Simulation summary

Compound, Symmetry, Case, experimental value, Functional, Bulk elastic modulus [GPa]
NbRuRhGa, P4mm, -, -, PET-OMat-S (machine-learned potential), 203
ZrNbMoC2, #160, -, -, DFT (PBEsol), 233
khatyrkite (Al2Cu), -, at 1.5 GPa, "Al2Cu (I4/mcm) at ambient pressure: bulk modulus = 117 GPa (powder, equation of state fit)", DFT (PBEsol), 115
zircon-type lutetium vanadate, -, at 9 GPa, "LuVO4 (I41/amd): bulk modulus = 147 GPa (powder, high-pressure X-ray diffraction in methanol-ethanol)", DFT (PBEsol), 190